DFT (PBEsol) gives La3ZnN (P4/mmm) a volume of 23.4 Å^3/atom.
CHGNet 0.3.0 (machine-learned potential) gives tetragonal GdPd2Si2 (I4/mmm, no. 139) (uniaxial strain ∥ [001]: -3%) a volume of 17.4 Å^3/atom.
PET-MAD-S 1.6 (machine-learned potential) gives TaTiRu2 (Pmma) (+1% biaxial strain in the (010) plane) a volume of 15.6 Å^3/atom.
SOGGA gives ScFeSb (P63mc) (no spin) a volume of 17.0 Å^3/atom.
When C6H2B2Cl2O4 (P-1) at ambient pressure is measured, the volume is 13.04 Å³/atom (100 K, diffraction). rVV10 predicts that triclinic C6H2B2Cl2O4 (P-1, no. 2) (under 1 GPa pressure) has a volume of 11.9 Å^3/atom.
DFT (PBEsol) predicts that tetragonal Y2Sc2O (P4/mmm, no. 123) (under 8 GPa pressure) has a volume of 19.0 Å^3/atom.
DFT (PBEsol) predicts that Nb2Co3Si Laves phase has a volume of 12.4 Å^3/atom.
Measurements on InVO4 (Cmcm) find a volume of 13.53 Å³/atom (diffraction). DFT (PBEsol) predicts that wolframite-type InVO4 has a volume of 11.0 Å^3/atom.
PET-MAD-S 1.6 (machine-learned potential) predicts that In3TeSeS2 (P-1) (P-1 order with 80% unlike pairs) has a volume of 25.3 Å^3/atom.
revTPSS predicts that tetragonal Ba2HfGeO6 (P4/mmm, no. 123) has a volume of 13.1 Å^3/atom.
GFN1-xTB (tight binding) gives tetragonal Pb4HgTe5 (I4/mmm, no. 139) ((001)-plane biaxial strain: -1%) a volume of 29.1 Å^3/atom.
r²SCAN+rVV10 gives rhombohedral Sc2SeTe2 (R-3m, no. 166) a volume of 27.5 Å^3/atom.
DFT (PBEsol) gives tetragonal Cs2TiCl2Br4 (I4/mmm, no. 139) a volume of 32.1 Å^3/atom.
hybrid DFT (HSE06) gives rhombohedral W4Cr9 (R-3m, no. 166) ((0001)-plane biaxial strain: -0.8%) a volume of 12.6 Å^3/atom.
hybrid DFT (HSE06) predicts that orthorhombic EuCa2Sn4 (Immm, no. 71) has a volume of 31.3 Å^3/atom.
DFT (PBEsol) gives orthorhombic Sc3Pt2Ga (Immm, no. 71) ((010)-plane biaxial strain: +0.5%) a volume of 18.4 Å^3/atom.
SOGGA11 predicts that tetragonal TaPd4 (I4/m, no. 87) has a volume of 15.5 Å^3/atom.
r²SCAN+rVV10 gives monoclinic ordered TiS0.5Te0.75Se0.75 (Pm, no. 6) a volume of 23.7 Å^3/atom.
PET-MAD-S 1.6 (machine-learned potential) gives orthorhombic AgCu2GaS4 (Pmn2_1, no. 31) a volume of 19.3 Å^3/atom.
SG4 predicts that tetragonal Hf2Ni2Au (P4/mbm, no. 127) ((100)-plane biaxial strain: -3%) has a volume of 15.0 Å^3/atom.
LAK gives Ge2Sn3C3 (Pm) a volume of 18.7 Å^3/atom.
PET-OMAD-S (machine-learned potential) gives Mg2PbZnTe4 (Cm) a volume of 32.3 Å^3/atom.
DFT (r2SCAN) predicts that orthorhombic Ti4Ru2Fe4Ir2Zn3Ga (Fmm2, no. 42) (under 4 GPa pressure) has a volume of 13.2 Å^3/atom.
hybrid DFT (HSE06) predicts that monoclinic Pb3ZnSSe3 (Cm, no. 8) has a volume of 28.7 Å^3/atom.
DFT (r2SCAN) gives BaPd2In5 (Immm) a volume of 24.5 Å^3/atom.
PET-MAD-S 1.6 (machine-learned potential) predicts that Sr2Au6In (Fm-3m) (at 0.5 GPa) has a volume of 23.7 Å^3/atom.
DFT (PBEsol) gives tetragonal Sn3Ge3Se5Te (P4mm, no. 99) ((001)-plane biaxial strain: +0.8%) a volume of 25.2 Å^3/atom.
r²SCAN+D3(BJ) predicts that rhombohedral ordered MgSn0.5Ge0.5S3 (R3, no. 146) has a volume of 19.6 Å^3/atom.
Experiment gives CaZrO3 (Pm-3m) a volume of 12.99 Å³/atom (diffraction). AM05 gives orthorhombic CaZrO3 (Amm2, no. 38) a volume of 14.1 Å^3/atom.
DFT (PBEsol) predicts that Ru2CuNiAl4 (P4mm) has a volume of 12.8 Å^3/atom.
SCAN+rVV10 predicts that cubic NpAl3 (Pm-3m, no. 221) (uniaxial strain ∥ [110]: +4.5%) (remark: not the ground state) has a volume of 19.1 Å^3/atom.
DFT (PBEsol) gives monoclinic ordered BeSiP1.5As0.5 (C2, no. 5) a volume of 17.1 Å^3/atom.